First-principles data

Compound	Space group	Case	Method	Remark	Result	measured
WMoSe3Te	-	ultrathin sheet, +1.5% uniaxial strain in its plane, at right angles to a shortest lattice vector	GGA-PBEsol	doubtful	electron affinity (EA) 4.02 eV	-
10H-ZnS	-	+2.4% uniaxial strain along [0001], other dimensions held	GGA-PBE	-	average distance from each atom to its closest neighbor 2.371 Å; smallest first-neighbour distance of zinc 2.371 Å; d_max from Zn to its first coordination shell 2.396 Å	-
In3GaN2As2	No. 25	-	GGA-PBEsol	-	ΔE_f 0.04 eV per atom	-
ThGa	Cmcm	on the lattice of ThAl	r²SCAN+SOC	-	DOS near E_F (about ±0.2 eV) 0.900 states/eV per atom; mean carrier speed at the Fermi energy 3.546 10⁵ m/s	-
MnCoNiSi	No. 216	-	GGA-PBE	-	magnetic moment 1.16 μ_B/atom	-
InAlO3	No. 160	-	MACE-MPA-0+D3(BJ) (machine-learned potential)	-	volume 12.5 Å^3/atom	-
V6PN2	P-31c	-	LDA	-	mass per unit volume 6.015 g cm⁻³; average distance from each atom to its closest neighbor 2.000 Å; cell parameter a 5.090 Å; lattice constant c 8.972 Å	-
MoReS3Se	No. 156	+1% biaxial strain in the (0001) plane	LDA	-	DOS near E_F (about ±0.2 eV) 0.451 states/eV per atom	-
Hf2CN	No. 10	-	r²SCAN	-	volume 12.0 Å^3/atom	-
Sn2HgSeTe2	No. 164	-	GGA-PBE	-	cell parameter a 4.420 Å; lattice constant c 10.56 Å; mass per unit volume 7.176 g cm⁻³; average distance from each atom to its closest neighbor 3.079 Å; smallest first-neighbour distance of mercury 3.115 Å; d_max from Hg to its first coordination shell 3.115 Å	-
PbFCl-type SrFCl	-	-	GGA-PBE	-	calculated band gap 5.94 eV	-
orthorhombic tridymite (SiO2)	C2221	-2% biaxial strain in the (001) plane	non-SCC DFTB (tight binding)	without LO-TO splitting	maximum zone-center phonon frequency (no LO-TO splitting) 1240 1/cm	unstrained SiO2 (P42/mnm): highest zone-centre phonon 966.2 cm⁻¹ (Raman)
SnGeO4	No. 13	-1% biaxial strain in the (001) plane	rigid-ion Morse (force field)	-	E(ε) − E(0) 2.968 meV atom⁻¹; direction-averaged in-plane stress σ_ip (positive for tension) -4.597 GPa	-
Cr4GaSe8	No. 216	-	SevenNet-l3i5 (machine-learned potential)	-	v_L (polycrystal) 3.828 km/s; transverse wave speed c_T in a polycrystalline solid 2.059 km/s; Debye temperature (elastic) 245.0 K	-
wurtzite GaAs	-	-	GGA-PBEsol	-	mass per unit volume 5.292 g cm⁻³; average distance from each atom to its closest neighbor 2.449 Å; cell parameter a 3.991 Å; lattice constant c 6.580 Å; ⟨d⟩ from the As site to its 4 NNs 2.452 Å	a = 3.989, c = 6.564 Å (powder); GaAs (F-43m): density 5.32 g/cm³ (semi-insulating)
β-GaAlO3	No. 12	-1.2% biaxial strain in the (010) plane	HSE06@PBE	-	calculated band gap 4.92 eV	GaAlO3 (alloy, R-3c): band gap 6.45 eV (film, XPS energy-loss onset)
PdAgCu2	No. 123	on the lattice of AuAgCu2	GGA-PBEsol	-	DOS near E_F (about ±0.2 eV) 0.309 states/eV per atom	-
Zn8S7Se	No. 156	-	LDA	-	effective mass of electrons 0.16 m_0	-
Pd2AuIn	No. 225	-	PET-MAD-S 1.6 (machine-learned potential)	-	volume 16.7 Å^3/atom	-
MgZnCl4	C2/m	+1.6% biaxial strain in the (100) plane	HSE06@PBE	-	calculated band gap 5.68 eV	-
ThRh3	No. 221	-	LDA	-	bulk modulus B 209 GPa	-
TiO2-II	Pbcn	-	GGA-PBEsol	-	⟨ε_∞⟩ 7.512; directionally averaged long-wavelength refractive index 2.741	TiO2 (anatase, I41/amd): refractive index 2.55 (in air); TiO2 (rutile, P42/mnm): electronic permittivity 7.33 (low temperature)
Ba2ZnTeO6	No. 225	-	GGA-PBEsol	-	v_L (polycrystal) 5.512 km/s; transverse wave speed c_T in a polycrystalline solid 2.946 km/s; Debye temperature (elastic) 411.5 K	-
MgZn6O7	No. 44	-	GGA-PBE	-	hole effective mass (harmonic mean over directions) 0.517 m_0	-
InAlN2	No. 156	-	GGA-PBE	-	bulk modulus B 151 GPa	-
Ba2ZnMoO6	Fm-3m	-	GGA-PBEsol	-	volume 13.2 Å^3/atom	-
SiC	No. 187	-	LDA	-	lowest zone-center optical phonon frequency (negative if imaginary) 70.60 1/cm	-
MgZn4O5	No. 82	-	rigid-ion Morse (force field)	-	bulk modulus B 145 GPa	-
2H-WSSe	P63mc	-2% biaxial strain in the (0001) plane	optB88-vdW	-	hole effective mass (harmonic mean over directions) 0.912 m_0; E(ε) − E(0) 13.02 meV atom⁻¹; direction-averaged in-plane stress σ_ip (positive for tension) -5.377 GPa	-
HfNb2TiC4	No. 12	-	GGA-PBE	-	volume 11.4 Å^3/atom	-
Zr4Co7Ge6	No. 229	-1.6% biaxial strain in the (001) plane	GGA-PBEsol	-	mass per unit volume 8.721 g cm⁻³; average distance from each atom to its closest neighbor 2.461 Å; smallest first-neighbour distance of cobalt 2.372 Å; d_max from Co to its first coordination shell 2.517 Å; strain perpendicular to the (001) plane 1.315 %	-
zinc-blende ZnO	-	-	r²SCAN+D3(BJ)	-	calculated band gap 1.15 eV	band gap 3.27 eV (zinc blende)